First-principles data

OsScSi (P-62m) was studied in r2SCAN meta-GGA, where its cell volume per atom equals 15.3 Å³ per atom.

BeCsPS4 (I-4) was studied in r²SCAN+rVV10, where its cell volume per atom equals 25.2 Å³ per atom.

rock salt zirconium nitride was studied in r²SCAN+rVV10, where its cell volume per atom equals 12.0 Å³ per atom. In experiments on it, the volume is 11.99 Å³/atom (diffraction).

Within r2SCAN meta-GGA, Pd13Zr7 (P4/mmm) is found to have a cell volume per atom of 17.3 Å³ per atom.

GaNbO6Pb (P312) was studied in r²SCAN+rVV10, where its cell volume per atom equals 11.7 Å³ per atom.

Al13Hf2Mg2Sc3 (P4/mmm) was studied in r2SCAN meta-GGA, where its cell volume per atom equals 17.5 Å³ per atom.

Within optB86b-vdW, PtTe (R-3m) is found to have a cell volume per atom of 23.2 Å³ per atom. In the lab, it shows a volume of 22.65 Å³/atom (diffraction).

Within r2SCAN meta-GGA, Sr3V2O8 (R-3m) is found to have a cell volume per atom of 14.1 Å³ per atom. In experiments on Sr3V2O8 (R-3m), the volume is 14.10 Å³/atom (diffraction).

PaC (protactinium monocarbide) (Pmmm) was studied in r²SCAN+rVV10, where its cell volume per atom equals 18.0 Å³ per atom.

Within DFT (PBEsol), Cd3Nb (Pm-3m) is found to have a cell volume per atom of 18.9 Å³ per atom. As measured, it has a volume of 18.72 Å³/atom (diffraction).

Within r2SCAN meta-GGA, LuN5Sc4 (R-3m) is found to have a cell volume per atom of 11.8 Å³ per atom.

Within r2SCAN meta-GGA, B6Hf5Mg2Sn3 (R3m) is found to have a cell volume per atom of 15.6 Å³ per atom.

Within r2SCAN meta-GGA, NpN (Fm-3m) is found to have a cell volume per atom of 15.3 Å³ per atom.

Within r²SCAN+D4, chalcopyrite copper aluminum ditelluride is found to have a cell volume per atom of 27.1 Å³ per atom.

Within r²SCAN+rVV10, LuAcSi (I4/mmm) is found to have a cell volume per atom of 28.8 Å³ per atom.

Within r2SCAN meta-GGA, AuSiY (P63/mmc) is found to have a cell volume per atom of 20.7 Å³ per atom. Measurements on AuSiY (P63mc) find a volume of 20.03 Å³/atom (diffraction).

Pd4Pb5 (R3m) was studied in r²SCAN+rVV10, where its cell volume per atom equals 22.8 Å³ per atom.

Within r2SCAN meta-GGA, B7Na3O12 (I-43d) is found to have a cell volume per atom of 11.1 Å³ per atom. Experimentally, B7Na3O12 (P-1) has a volume of 10.55 Å³/atom (diffraction).

Within r2SCAN meta-GGA, ordered Mg0.75Zn0.25O (I4/mmm) is found to have a cell volume per atom of 9.4 Å³ per atom.

Ga2Ir2La (P4/nmm) was studied in DFT-LDA, where its cell volume per atom equals 18.1 Å³ per atom.

As6Cs3Rh4Zn2 (I4/mmm) was studied in r²SCAN+rVV10, where its cell volume per atom equals 24.0 Å³ per atom.

Within r2SCAN meta-GGA, α-bismuth triborate (C2) is found to have a cell volume per atom of 11.4 Å³ per atom. Measurements on it find a volume of 11.13 Å³/atom (diffraction).

Within r²SCAN+rVV10, Cs2P5Rh3Ru3 (Imm2) is found to have a cell volume per atom of 20.2 Å³ per atom.

Within r²SCAN+rVV10, Sb2Y2Zr (I4/mmm) is found to have a cell volume per atom of 26.9 Å³ per atom.

Within DFT (PBE), LiO4Rb4Si (I-4) is found to have a cell volume per atom of 38.4 Å³ per atom.

B2 HfRu (Pm-3m) was studied in r2SCAN meta-GGA, where its cell volume per atom equals 16.8 Å³ per atom. Experimentally, HfRu (Pm-3m) has a volume of 16.90 Å³/atom (diffraction).

In2LaNi (Cmcm) was studied in r2SCAN meta-GGA, where its cell volume per atom equals 22.7 Å³ per atom.

Within r²SCAN+rVV10, AlSb (aluminum antimonide) (F-43m) is found to have a cell volume per atom of 29.2 Å³ per atom. In experiments on it, the volume is 28.86 Å³/atom (diffraction).

Cd(NH3)2I2 (Imma) was studied in r²SCAN+rVV10, where its cell volume per atom equals 15.8 Å³ per atom.

Within r2SCAN meta-GGA, BiMgTl (Pnma) is found to have a cell volume per atom of 30.3 Å³ per atom.

CF2Ti2 (R-3m) was studied in rev-vdW-DF2, where its cell volume per atom equals 11.4 Å³ per atom.

Within r2SCAN meta-GGA, ZrCuGe (Pnma) is found to have a cell volume per atom of 16.1 Å³ per atom.